## Sr₁₆CaZn₇P₁₆ [#1]
HSEsol results
volume: 25.2 Å³/atom

## L12 Zr₃In
DFT (r2SCAN) results
volume: 22.3 Å³/atom
experiment: volume = 22.18 Å³/atom (diffraction)

## SbB₃O₆ [#5]
hybrid DFT (HSE06) results
volume: 11.4 Å³/atom

## AgC₆F₅ [#63]
r²SCAN+rVV10 results
volume: 12.5 Å³/atom
experiment: volume = 13.15 Å³/atom (173 K, diffraction)

## BaAgAs [#194]
DFT (r2SCAN) results
volume: 28.0 Å³/atom
experiment: volume = 27.32 Å³/atom (diffraction)

## Hf₂Ta₂Rh [#139]
DFT (r2SCAN) results
volume: 18.3 Å³/atom

## mullite-type Bi₂Ga₄O₉
r²SCAN+rVV10 results
volume: 12.8 Å³/atom
experiment: volume = 12.96 Å³/atom (diffraction)

## PtCr₇N₁₆ [#38]
DFT (r2SCAN) results
volume: 8.6 Å³/atom

## Y₂Tc₃Si₄ [#14]
DFT (r2SCAN) results
volume: 16.1 Å³/atom

## CuMg₃₁O₃₂ [#123]
r²SCAN0 results
volume: 9.1 Å³/atom

## Ga₂SiS [#122]
rev-vdW-DF2 results
volume: 21.9 Å³/atom

## MgCdZn₂O₄ [#121]
hybrid DFT (HSE06) results
volume: 12.9 Å³/atom

## TmWC₂ [#62]
DFT (r2SCAN) results
volume: 12.6 Å³/atom

## Sc2AsTe [R-3m]
r²SCAN+rVV10 results
volume: 22.7 Å³/atom

## NbWB [Cmcm]
DFT (r2SCAN) results
volume: 12.9 Å³/atom

## Sb₅Se₅S₂ [#12]
DFT (r2SCAN) results
volume: 28.2 Å³/atom

## Mg₂PtSi₂ [#12]
DFT (r2SCAN) results
volume: 17.1 Å³/atom

## Be₂SnSiP₄ [#82]
r²SCAN+rVV10 results
volume: 18.1 Å³/atom

## La4Pd3Bi8 [P-4m2]
r²SCAN+rVV10 results
volume: 28.5 Å³/atom

## La₃N₂ [#166]
DFT (r2SCAN) results
volume: 23.1 Å³/atom

## ZnMoTeO₆ [#18]
r²SCAN+rVV10 results
volume: 12.9 Å³/atom
experiment: volume = 13.16 Å³/atom (293 K, diffraction)

## cubic Ag₂O [#224], non-spin-polarized
r²SCAN+U results
volume: 17.9 Å³/atom
experiment: Ag2O (Pn-3m): volume = 17.50 Å³/atom (diffraction)

## Be₂Ge₂AsP₃ [#5]
hybrid DFT (HSE06) results
volume: 17.9 Å³/atom

## Sr₃(AsO₄)₂ [#167], non-spin-polarized
DFT (r2SCAN) results
volume: 13.9 Å³/atom

## Ho₂O₂Se [#164]
r²SCAN+rVV10 results
volume: 16.7 Å³/atom
experiment: volume = 16.98 Å³/atom (diffraction)

## MgTa₂N₃ [#193]
DFT (r2SCAN) results
volume: 10.2 Å³/atom

## Ta₁₂MoO₃₃ [#5]
hybrid DFT (HSE06) results
volume: 13.8 Å³/atom

## ScCoAsO [#129]
DFT (r2SCAN) results
volume: 13.7 Å³/atom

## Sr2Pb(AsO4)2 [R-3m]
DFT-PBEsol results
volume: 13.9 Å³/atom

## BiWO₄ [#63]
DFT (r2SCAN) results
volume: 13.6 Å³/atom

## In₁₀Ge₂O₁₉ [#36]
hybrid DFT (HSE06) results
volume: 15.5 Å³/atom

## LaCuOS [#129]
hybrid DFT (HSE06) results
volume: 17.0 Å³/atom
experiment: volume = 17.00 Å³/atom (diffraction)